Calculated properties

| crystal | symmetry | case | functional | remark | result | experiment |
|---|---|---|---|---|---|---|
| GdBN2 | R-3c | - | DFT (r2SCAN) | the magnetic order is undecided | largest local moment 6.90 μ_B; saturation magnetization 0.00 T; min(E_non-FM) − E_FM -4 meV per magnetic atom | - |
| GdIr2Ga2 | P4/nmm | - | DFT (r2SCAN) | - | K_0 154 GPa | - |
| tetragonal LaVO4 | I41/amd | substitutional Mn on the vanadium site (Mn_V) | the study of a defect in HSE06 (with r2SCAN's lattice and size correction) | - | donor ionisation energy E_C − E_D calculated with HSE06 3.41 eV; defect acceptor ionization energy E_A − E_V calculated with HSE06 2.93 eV; deepest defect transition level measured from the nearer of the VBM and CBM (HSE06) 1.75 eV | - |
| NaSb(PO4)2 | R-3 | - | r2SCAN+rVV10 | - | K_0 31 GPa | - |
| Th2Ge | I4/mcm | (112) surface | r2SCAN+rVV10 | - | WF 3.21 eV | - |
| perovskite LaPdO3 | - | neutral O vacancy (VO) | r2SCAN with the RPA's correction | - | V_O formation energy (RPA-corrected) 1.50 eV | - |
| collinsite (Ca2Mg(PO4)2·2H2O) | - | - | r2SCAN+U ΔSCF, scaled to measurement | - | est. first 4f-to-5d transition energy of Ce(III) in absorption 3.91 eV | - |
| NdPd3Si2 | C2/m | - | DFT (r2SCAN) | - | elongation of the equilibrium crystal shape 1.05; degree of flatness of the equilibrium particle shape 1.01; fractional area of the dominant set of symmetry-equivalent faces on the Wulff polyhedron 33.4 %; mean specific surface energy of the Wulff polyhedron 1.40 J/m^2; formation energy of a 5-nanometer particle -0.716 eV atom⁻¹; sphericity (Wulff construction) 0.94 | - |
| Zr2Ga3 | Fdd2 | - | DFT (r2SCAN) | - | atomic volume 17.9 Å³ per atom | volume 17.85 Å³/atom (diffraction) |
| AgZn2InTe4 | I-4 | - | hybrid DFT (HSE06) | - | computed electronic band gap 1.33 eV | - |
| Sc6N5 | C2/m | - | DFT (r2SCAN) | - | E_form -2.00 eV atom⁻¹ | - |
| NiHf2N2 | P-3m1 | - | DFT (r2SCAN) | - | atomic volume 14.3 Å³ per atom | - |
| GeNbTe6 | Pm | - | r2SCAN+rVV10 | with most of the surface rearranged | fractional area of the dominant set of symmetry-equivalent faces on the Wulff polyhedron 25 % | - |
| (100) Pd5B2 surface | C2/c | - | RPBE | - | RPBE-calculated hydrogen adsorption energy ΔE_H* 0.05 eV | - |
| In3SbS6 | P21/m | - | r2SCAN+rVV10 | - | magnetic moment 0.00 μB/atom | - |
| (001) FeGa8(BF3)(BF4)7 surface | P1 | - | DFT (r2SCAN) | perhaps lowered by a distortion | surface energy per unit area 0.15 J/m^2 | - |